Calculated properties

crystal & symmetry & system & method & remark & result & experiment \\
\hline
Al1 In1 S3 & R3m & biaxially strained by +1.5% in the (0001) plane & PBEsol on HSE06 bands+SOC & - & spherically averaged electron mobility μ_n (300 K) 197.4 cm²/(V s); directionally averaged electron mobility in the plane of the applied strain at T = 300 K 218.7 cm²/(V s); mobility of electrons along the normal to the strained plane at T = 300 K 154.9 cm²/(V s) & - \\
ZrAuGa & F-43m & - & PBEsol on HSE06 bands+SOC & - & spherically averaged electron mobility μ_n (300 K) 404.9 cm²/(V s) & - \\
CaZrN2 & R-3m & +1% biaxial strain in the (0001) plane & PBEsol on HSE06 bands+SOC & doubtful & spherically averaged electron mobility μ_n (300 K) 273.5 cm²/(V s); directionally averaged electron mobility in the plane of the applied strain at T = 300 K 277.7 cm²/(V s); mobility of electrons along the normal to the strained plane at T = 300 K 264.9 cm²/(V s); p-type carrier mobility at 300 K (orientational average) 143.8 cm²/(V s); 300 K average hole mobility in the plane of the applied strain 172.7 cm²/(V s); μ_h (300 K, perpendicular to the strained plane) 86.00 cm²/(V s) & - \\
Al2 In1 N3 & Imm2 & biaxially strained by +0.5% in the (010) plane & PBEsol on HSE06 bands+SOC & - & spherically averaged electron mobility μ_n (300 K) 682.2 cm²/(V s); directionally averaged electron mobility in the plane of the applied strain at T = 300 K 697.5 cm²/(V s); mobility of electrons along the normal to the strained plane at T = 300 K 651.9 cm²/(V s); p-type carrier mobility at 300 K (orientational average) 24.95 cm²/(V s); 300 K average hole mobility in the plane of the applied strain 34.49 cm²/(V s); μ_h (300 K, perpendicular to the strained plane) 5.870 cm²/(V s) & - \\
Li1 Na3 Se2 & P-4m2 & - & PBEsol on HSE06 bands+SOC & - & spherically averaged electron mobility μ_n (300 K) 80.84 cm²/(V s); basal-plane electron mobility at 300 K 78.87 cm²/(V s); c-axis electron mobility μ_n (300 K) 84.80 cm²/(V s) & - \\
Si7 Sn1 & P-4m2 & biaxially strained by -0.5% in the (001) plane & PBEsol on HSE06 bands+SOC & doubtful & spherically averaged electron mobility μ_n (300 K) 609.3 cm²/(V s); directionally averaged electron mobility in the plane of the applied strain at T = 300 K 706.5 cm²/(V s); mobility of electrons along the normal to the strained plane at T = 300 K 415.0 cm²/(V s); p-type carrier mobility at 300 K (orientational average) 2782 cm²/(V s); 300 K average hole mobility in the plane of the applied strain 2919 cm²/(V s); μ_h (300 K, perpendicular to the strained plane) 2508 cm²/(V s) & - \\
S1 Se1 W1 & R3m & biaxially strained by +1.5% in the (0001) plane & PBEsol on HSE06 bands+SOC & doubtful & spherically averaged electron mobility μ_n (300 K) 268.2 cm²/(V s); directionally averaged electron mobility in the plane of the applied strain at T = 300 K 401.9 cm²/(V s) & - \\
InAlN2 & P3m1 & +1.5% uniaxial strain along [0001] & PBEsol on HSE06 bands+SOC & - & spherically averaged electron mobility μ_n (300 K) 886.0 cm²/(V s); μ_e along the stress axis at 300 K 869.1 cm²/(V s); average electron mobility perpendicular to the stress at 300 K 894.4 cm²/(V s); p-type carrier mobility at 300 K (orientational average) 33.69 cm²/(V s); hole mobility parallel to the applied stress at 300 K 0.444 cm²/(V s); average μ_h normal to the stress axis at 300 K 50.31 cm²/(V s) & - \\
In1 O1 & I4/mmm & - & PBEsol on HSE06 bands+SOC & - & spherically averaged electron mobility μ_n (300 K) 665.0 cm²/(V s); basal-plane electron mobility at 300 K 460.8 cm²/(V s); c-axis electron mobility μ_n (300 K) 1074 cm²/(V s); p-type carrier mobility at 300 K (orientational average) 79.67 cm²/(V s); hole drift mobility μ_p (⊥ c, T = 300 K) 8.296 cm²/(V s); hole mobility along the c axis at 300 K 222.4 cm²/(V s) & - \\
Pt1 S4 Sn1 & P-3m1 & uniaxially strained by +3% along [1-100] & PBEsol on HSE06 bands+SOC & - & spherically averaged electron mobility μ_n (300 K) 115.8 cm²/(V s); μ_e along the stress axis at 300 K 160.1 cm²/(V s); average electron mobility perpendicular to the stress at 300 K 93.67 cm²/(V s); p-type carrier mobility at 300 K (orientational average) 25.62 cm²/(V s); hole mobility parallel to the applied stress at 300 K 15.82 cm²/(V s); average μ_h normal to the stress axis at 300 K 30.52 cm²/(V s) & - \\
2H-WSe2 & - & - & PBEsol on HSE06 bands+SOC & doubtful & spherically averaged electron mobility μ_n (300 K) 204.6 cm²/(V s); basal-plane electron mobility at 300 K 202.1 cm²/(V s); directionally averaged electron mobility in the plane of the applied strain at T = 300 K 202.1 cm²/(V s) & electron mobility 100 cm²/(V s), electron mobility 100 cm²/(V s) (layered dichalcogenide, in the basal plane, approximate) \\
HP3-SiS2 & - & uniaxially strained by -1.5% along [001] & PBEsol on HSE06 bands+SOC & - & spherically averaged electron mobility μ_n (300 K) 126.4 cm²/(V s); μ_e along the stress axis at 300 K 154.4 cm²/(V s); average electron mobility perpendicular to the stress at 300 K 112.4 cm²/(V s); p-type carrier mobility at 300 K (orientational average) 23.51 cm²/(V s); hole mobility parallel to the applied stress at 300 K 23.57 cm²/(V s); average μ_h normal to the stress axis at 300 K 23.48 cm²/(V s) & - \\
Al1 N2 Sc1 & R3m & biaxially strained by -1% in the (11-20) plane & PBEsol on HSE06 bands+SOC & - & spherically averaged electron mobility μ_n (300 K) 39.15 cm²/(V s); directionally averaged electron mobility in the plane of the applied strain at T = 300 K 42.20 cm²/(V s); mobility of electrons along the normal to the strained plane at T = 300 K 33.03 cm²/(V s) & - \\
Li1 Sb1 Zn1 & F-43m & - & PBEsol on HSE06 bands+SOC & - & spherically averaged electron mobility μ_n (300 K) 202.7 cm²/(V s); p-type carrier mobility at 300 K (orientational average) 423.4 cm²/(V s) & - \\
Bi2S2Se & R3m & - & PBEsol on HSE06 bands+SOC & - & spherically averaged electron mobility μ_n (300 K) 340.7 cm²/(V s); basal-plane electron mobility at 300 K 407.0 cm²/(V s); c-axis electron mobility μ_n (300 K) 208.2 cm²/(V s); p-type carrier mobility at 300 K (orientational average) 112.2 cm²/(V s); hole drift mobility μ_p (⊥ c, T = 300 K) 128.8 cm²/(V s); hole mobility along the c axis at 300 K 78.93 cm²/(V s) & Bi2S2Se (Pnma): electron mobility 21.1 cm²/(V s) (polycrystal, 99% dense, 6e+18 carriers per cm³, 295 K, Hall mobility, van der Pauw Hall effect) \\
Al1 Ga1 S1 Se1 & P3m1 & biaxially strained by -3% in the (0001) plane & PBEsol on HSE06 bands+SOC & - & spherically averaged electron mobility μ_n (300 K) 61.22 cm²/(V s); directionally averaged electron mobility in the plane of the applied strain at T = 300 K 57.06 cm²/(V s); mobility of electrons along the normal to the strained plane at T = 300 K 69.53 cm²/(V s); p-type carrier mobility at 300 K (orientational average) 90.80 cm²/(V s); 300 K average hole mobility in the plane of the applied strain 135.7 cm²/(V s); μ_h (300 K, perpendicular to the strained plane) 1.083 cm²/(V s) & - \\
Pt1 S2 & P6_3mc & biaxially strained by +1.6% in the (0001) plane & PBEsol on HSE06 bands+SOC & - & spherically averaged electron mobility μ_n (300 K) 559.5 cm²/(V s); directionally averaged electron mobility in the plane of the applied strain at T = 300 K 590.7 cm²/(V s); mobility of electrons along the normal to the strained plane at T = 300 K 497.0 cm²/(V s); p-type carrier mobility at 300 K (orientational average) 54.37 cm²/(V s); 300 K average hole mobility in the plane of the applied strain 50.44 cm²/(V s); μ_h (300 K, perpendicular to the strained plane) 62.25 cm²/(V s) & - \\
YSc2InN4 & Pmm2 & +2% biaxial strain in the (010) plane & PBEsol on HSE06 bands+SOC & - & spherically averaged electron mobility μ_n (300 K) 269.6 cm²/(V s); directionally averaged electron mobility in the plane of the applied strain at T = 300 K 344.7 cm²/(V s); mobility of electrons along the normal to the strained plane at T = 300 K 119.5 cm²/(V s); p-type carrier mobility at 300 K (orientational average) 90.14 cm²/(V s); 300 K average hole mobility in the plane of the applied strain 35.72 cm²/(V s); μ_h (300 K, perpendicular to the strained plane) 199.0 cm²/(V s) & - \\
Al1 Se3 Y1 & P3m1 & - & PBEsol on HSE06 bands+SOC & - & spherically averaged electron mobility μ_n (300 K) 233.2 cm²/(V s); basal-plane electron mobility at 300 K 266.8 cm²/(V s); c-axis electron mobility μ_n (300 K) 166.0 cm²/(V s); p-type carrier mobility at 300 K (orientational average) 28.45 cm²/(V s); hole drift mobility μ_p (⊥ c, T = 300 K) 41.11 cm²/(V s); hole mobility along the c axis at 300 K 3.145 cm²/(V s) & - \\
LiMgTlO3 & Imm2 & - & PBEsol on HSE06 bands+SOC & - & spherically averaged electron mobility μ_n (300 K) 174.5 cm²/(V s) & - \\
Ba1 N2 Ti1 & P4/nmm & - & PBEsol on HSE06 bands+SOC & - & spherically averaged electron mobility μ_n (300 K) 112.9 cm²/(V s); basal-plane electron mobility at 300 K 169.4 cm²/(V s); c-axis electron mobility μ_n (300 K) 0.033 cm²/(V s); p-type carrier mobility at 300 K (orientational average) 20.89 cm²/(V s); hole drift mobility μ_p (⊥ c, T = 300 K) 31.28 cm²/(V s); hole mobility along the c axis at 300 K 0.116 cm²/(V s) & - \\
B3 Ga1 N2 P2 & Imm2 & - & PBEsol on HSE06 bands+SOC & - & spherically averaged electron mobility μ_n (300 K) 31.23 cm²/(V s) & - \\
Hf1 Rh2 Sb2 Zr1 & R3m & - & PBEsol on HSE06 bands+SOC & - & spherically averaged electron mobility μ_n (300 K) 32.64 cm²/(V s); basal-plane electron mobility at 300 K 33.00 cm²/(V s); c-axis electron mobility μ_n (300 K) 31.93 cm²/(V s); p-type carrier mobility at 300 K (orientational average) 146.3 cm²/(V s); hole drift mobility μ_p (⊥ c, T = 300 K) 146.0 cm²/(V s); hole mobility along the c axis at 300 K 146.9 cm²/(V s) & - \\
S2 Se1 Zn3 & I-4m2 & biaxially strained by -0.5% in the (100) plane & PBEsol on HSE06 bands+SOC & - & spherically averaged electron mobility μ_n (300 K) 510.0 cm²/(V s); directionally averaged electron mobility in the plane of the applied strain at T = 300 K 508.6 cm²/(V s); mobility of electrons along the normal to the strained plane at T = 300 K 512.8 cm²/(V s); p-type carrier mobility at 300 K (orientational average) 64.13 cm²/(V s); 300 K average hole mobility in the plane of the applied strain 76.50 cm²/(V s); μ_h (300 K, perpendicular to the strained plane) 39.38 cm²/(V s) & - \\